Calculated properties

GeSi2 (I41/amd); GFN1-xTB (tight binding); V/N 22.8 Å³/atom
ordered Rb0.5Na0.5ZnAs (P-3m1); r2SCAN; V/N 24.8 Å³/atom
PtNiNb6 (Pm-3); r2SCAN; V/N 16.8 Å³/atom
Cs6H4IBr (C2/m); r2SCAN; V/N 39.3 Å³/atom
WOCl4 (I4), ε_biax = +1% in the (001) plane; rVV10; V/N 23.5 Å³/atom [expt.: unstrained WOCl4 (I4): volume 23.94 Å³/atom (diffraction)]
Mg2V2O7 (P-1); PET-MAD-S 1.6 (machine-learned potential); V/N 12.1 Å³/atom [expt.: volume 12.13 Å³/atom (diffraction)]
SnGeSi (P3m1), ε_biax = -2% in the (0001) plane; HSE06; V/N 24.9 Å³/atom
AgPtSc2 (P4/mmm); PET-OMat-S (machine-learned potential); V/N 19.3 Å³/atom
Ir6Zn3AlGa2 (Immm); r2SCAN; V/N 13.6 Å³/atom
ZrAgSe2 (P-3m1); PBEsol; V/N 20.7 Å³/atom
InCu2Pd3 (P-6m2); LDA; V/N 14.3 Å³/atom
In3Ga3SbAs5 (Pmm2); r2SCAN+SOC; V/N 26.5 Å³/atom
cubic perovskite YbCsCl3 (Pm-3m); r2SCAN; V/N 31.7 Å³/atom
ZnSiN2 (I-42d); LDA; V/N 9.9 Å³/atom
FeW5 (P4/mmm); HSE12s; V/N 15.4 Å³/atom
NaSbS2 (C2/c); r2SCAN; V/N 24.1 Å³/atom [expt.: NaSbS2 (P-1): volume 23.95 Å³/atom (diffraction)]
ordered Cd0.5Hg0.5S (P3m1), 1:1 superlattice; r2SCAN; V/N 25.7 Å³/atom
AlNb3 (P4/mmm); LDA; V/N 16.7 Å³/atom
Sn6SiS4O4 (F-43m); rVV10; V/N 21.6 Å³/atom
ordered Ga0.4Al0.6P0.6As0.4 (R3m); MACE-MPA-0 (machine-learned potential); V/N 21.8 Å³/atom
SnGaZn2Au4La2 (C222); MACE-MPA-0 (machine-learned potential); V/N 22.2 Å³/atom
wurtzite GaP, ε_biax = +3.6% in the (10-10) plane; PET-OMAD-S (machine-learned potential); V/N 21.1 Å³/atom [expt.: unstrained GaP (F-43m): volume 20.24 Å³/atom (diffraction)]
Mg2STe (I-42d); vdW-DF-C09; V/N 28.1 Å³/atom
Al9Nb2Mo (Fmmm); PET-MAD-S 1.6 (machine-learned potential); V/N 15.5 Å³/atom